Compound & Symmetry & Case & experimental value & Theory & Result \\
\hline
Hf$_{3}$Ta$_{2}$NbC$_{6}$ (hafnium tantalum niobium carbide) & Pmm2, orthorhombic & nitrogen-on-carbon substitution (site 2 of 6), 16.7% N-doped & - & r2SCAN meta-GGA & cell length a 3.207 Å; lattice constant b 4.533 Å; length of lattice vector c 9.611 Å; average of the 6 shortest interatomic distances from the doping site 2.267 Å; change in cell volume per atom -0.894 % \\
PtAu & R-3m & Ni substituting for Pt, 1 in 16 & - & r2SCAN meta-GGA & cell length a 2.832 Å; length of lattice vector c 14.00 Å; average of the 12 shortest interatomic distances from the doping site 2.806 Å; change in cell volume per atom -0.746 % \\
La$_{2}$Cl$_{5}$At & Pm, monoclinic & - & - & r2SCAN meta-GGA & cell length a 7.475 Å; lattice constant b 4.415 Å; length of lattice vector c 7.891 Å \\
In$_{6}$TeS$_{3}$Se$_{2}$ & P3m1, trigonal & oxygen-on-sulfur substitution (site 2 of 3), sublattice concentration 1/9 & - & r²SCAN+D3(BJ) & cell length a 3.975 Å; length of lattice vector c 24.88 Å; average of the 3 shortest interatomic distances from the doping site 2.168 Å; change in cell volume per atom -1.863 % \\
intermetallic Ca$_{2}$Zn$_{3}$Ga$_{4}$Sn & C222, orthorhombic & nickel-on-zinc substitution (8-fold site), sublattice concentration 1/9 & - & r2SCAN meta-GGA & cell length a 5.884 Å; lattice constant b 5.910 Å; length of lattice vector c 11.26 Å; average of the 8 shortest interatomic distances from the doping site 2.721 Å; change in cell volume per atom -1.883 % \\
intermetallic ScTi$_{4}$Rh$_{5}$ & P4/mmm, tetragonal & - & - & r2SCAN meta-GGA & cell length a 2.999 Å; length of lattice vector c 16.82 Å \\
TaNbO$_{5}$ (tantalum niobium oxide) & C2/m, monoclinic & - & - & r2SCAN meta-GGA & cell length a 13.62 Å; lattice constant b 7.722 Å; length of lattice vector c 3.839 Å \\
Y$_{8}$GeAs$_{4}$S$_{3}$ & R-3m, rhombohedral & - & - & r2SCAN meta-GGA & cell length a 8.111 Å; length of lattice vector c 19.83 Å \\
intermetallic Fe$_{5}$Al$_{6}$ & C2/m, monoclinic & ruthenium-on-iron substitution (8-fold site), sublattice concentration 1/15 & - & DFT (PBEsol) & cell length a 7.120 Å; lattice constant b 11.85 Å; length of lattice vector c 3.993 Å; average of the 8 shortest interatomic distances from the doping site 2.486 Å; change in cell volume per atom 1.163 % \\
ZrSe3 & P21/m & - & a = 5.415, b = 3.753 Å (monoclinic quasi-1D ZrSe3, 300 K, powder XRD, on the paper's own axes) & r²SCAN+rVV10 & cell length a 5.439 Å; lattice constant b 3.763 Å; length of lattice vector c 9.495 Å \\
BaZrSiO5 & C2/c & Sr substituting for Ba, 1 in 4 & - & r2SCAN meta-GGA & cell length a 7.007 Å; lattice constant b 9.372 Å; length of lattice vector c 7.537 Å; average of the 7 shortest interatomic distances from the doping site 2.626 Å; change in cell volume per atom -1.524 % \\
antiperovskite rubidium auride oxide & - & zinc-on-gold substitution, sublattice concentration 1/7 & - & r2SCAN meta-GGA & cell length a 5.522 Å; average of the 12 shortest interatomic distances from the doping site 4.050 Å; change in cell volume per atom 0.726 % \\
KCuBi$_{2}$S$_{4}$ (potassium copper bismuth sulfide) & P2$_{1}$, monoclinic & calcium-on-potassium substitution, sublattice concentration 1/4 & - & r2SCAN meta-GGA & cell length a 4.117 Å; lattice constant b 14.10 Å; length of lattice vector c 7.007 Å; average of the 8 shortest interatomic distances from the doping site 3.117 Å; change in cell volume per atom -2.303 % \\
NbCs$_{2}$SeCl$_{5}$ & I4mm, tetragonal & - & - & r2SCAN meta-GGA & cell length a 7.412 Å; length of lattice vector c 10.53 Å \\
Y$_{2}$Cr$_{2}$C$_{3}$ (yttrium chromium carbide) & C2/m, monoclinic & - & - & r2SCAN meta-GGA & cell length a 10.38 Å; lattice constant b 3.377 Å; length of lattice vector c 5.546 Å; ρ 5.635 g/cc; mean nearest-neighbour distance 2.071 Å; conventional-cell β 105.6 degrees \\
RuRh2Al3 & P4/mmm & - & - & r2SCAN meta-GGA & cell length a 2.980 Å; length of lattice vector c 8.923 Å \\